DFT-r2SCAN gives a (100)-oriented famatinite-type In<sub>0.25</sub>Ga<sub>0.75</sub>N surface (film thickness 11.6 Å) a theoretical electronic band gap of 0.59 eV. In the lab, In0.25Ga0.75N (alloy, P63mc) shows a band gap of 2.55 eV (film, 105 nm, 295 K, optical transmission).
DFT (LDA) predicts that GaAl<sub>5</sub> in P-6m2, hexagonal has a theoretical electronic band gap of 0.00 eV.
vdW-DF predicts that Hf<sub>3</sub>S<sub>2</sub>Se<sub>2</sub>Te<sub>2</sub> in C2, monoclinic has a theoretical electronic band gap of 0.32 eV.
vdW-DF-C09 gives a (100)-oriented TaAsTe surface in Immm, orthorhombic (film thickness 3.6 Å) a theoretical electronic band gap of 0.00 eV.